Simulation summary

According to LDA, ordered Ba0.5Sr0.5Ni2 (space group Immm, no. 71) (remark: doubtful: the average over energy may be far from the value at the Fermi level itself, and can even change the other way) has a density of states N(E) averaged over approximately EF ± 0.2 eV of 1.389 states/eV per atom.

According to GW (G0W0 from r²SCAN), ordered Hg0.5Zn0.5Te (space group P-4m2, no. 115) (ε_biax = +3% in the (001) plane, all other strains zero) has a theoretical energy gap of 0.6 eV.

According to WC, SrLiN (space group I4mm) has a conduction-band effective mass of 0.22 m_e.

According to GGA-PBEsol, ZrAsSe (space group Immm) has a lowest zone-center optical phonon frequency (negative if imaginary) of 105.1 1/cm.

At the GGA-PBEsol level, Na2HgF5 (space group P4/mmm, no. 123) shows a density of states N(E) averaged over approximately EF ± 0.2 eV of 0.566 states/eV per atom.

According to r²SCAN, Zr4RuAlC2 (space group P-6m2, no. 187) has a density of states N(E) averaged over approximately EF ± 0.2 eV of 0.597 states/eV per atom.

According to r²SCAN, CsLaIn2Br6 (space group R3, no. 146) has a volume of 43 Å3/atom.

At the LDA level, VTi3Si2Ge2 (space group Pm, no. 6) shows a density of states N(E) averaged over approximately EF ± 0.2 eV of 0.629 states/eV per atom.

At the mTASK level, CsSnTlCl6 (space group P312, no. 149) (remark: doubtful) shows a conduction-band effective mass of 4.88 m_e.

At the HSE level, MgSc3Cu2 (space group P4/mmm) (on the lattice of MgSc3Ru2) shows a density of states N(E) averaged over approximately EF ± 0.2 eV of 0.468 states/eV per atom.

At the GGA-PBEsol level, ordered BeZn1.5Cd0.5SeTe2 (space group C2, no. 5) (+2% uniaxial strain parallel to [100]) shows an E_strained − E_unstrained of 1.543 meV/atom and a stress along the uniaxial loading direction (positive for tension) of 1.015 GPa.

At the GGA-PBEsol level, TaPd (space group P4/nmm, no. 129) shows a basal-plane resistivity scaling figure of merit (ρ0λ) of 9.696 10⁻¹⁶ Ω m² and a c-axis resistivity scaling figure of merit (ρ0λ) of 18.30 10⁻¹⁶ Ω m².

At the r²SCAN+rVV10 level, Pb4CdSTe4 (space group R-3m, no. 166) (+3% uniaxial strain parallel to [1-100]) shows a volume of 31 Å3/atom.

At the GGA-PBEsol level, Ag2Au2SnPbO4 (space group C2) (+1% biaxial strain in the (001) plane) shows a lowest zone-center optical phonon frequency (negative if imaginary) of 26.43 1/cm.

According to GGA-PBEsol, BaRhO6I (space group P312) (remark: doubtful) has a conduction-band effective mass of 1.24 m_e.

According to vdW-DF-cx, ordered Cd0.2Zn0.8Se (space group R3m, no. 160) has a theoretical energy gap of 0.8 eV. In the lab, Cd0.2Zn0.8Se (alloy, zincblende, F-43m) shows a band gap of 2.37 eV (film, 300 K, spectroscopic ellipsometry).